Ca3TiCP2 (P-6m2, #187)
functional: SevenNet-l3i5 (machine-learned potential)
volume: 21.8 Å³ per atom

MoGeSi (I4mm, #107), +0.75% isotropic strain within the (001) plane
functional: DFT-PBEsol
volume: 14.2 Å³ per atom

PbCl2 (P63mc, #186)
functional: rVV10
volume: 28.9 Å³ per atom
experiment: PbCl2 (Pnma): volume 25.91 Å³/atom (diffraction)

Cu2Pt3 (P-3m1, #164)
functional: EAM (force field)
volume: 13.9 Å³ per atom

Cd3HgSe4 (P-43m, #215)
functional: DFT (LDA)
volume: 27.7 Å³ per atom

InGaAlAs3 (Imm2)
functional: DFT-PBEsol
volume: 24.5 Å³ per atom

TaNbSe5 (Pmm2, #25)
functional: DFT-PBE
volume: 26.6 Å³ per atom

LiFe2ZnAs2 (P4mm, #99), uniaxial [001] strain of +2%
functional: DFT-PBEsol
volume: 14.0 Å³ per atom

KNCO (R3m, #160)
functional: DFT-PBEsol
volume: 19.7 Å³ per atom

Pb3ZrTi2O9 (P4mm), -1.5% biaxial strain in the (001) plane
functional: SevenNet-l3i5 (machine-learned potential)
remark: doubtful: it relaxed to a cell whose proportions differ from the given one's by over 8%
volume: 14.6 Å³ per atom

RuNbO4 (Cmmm, #65)
functional: PET-OMat-S (machine-learned potential)
volume: 11.6 Å³ per atom

MgZnSeTe (R3m, #160)
functional: DFT-PBEsol
volume: 27.3 Å³ per atom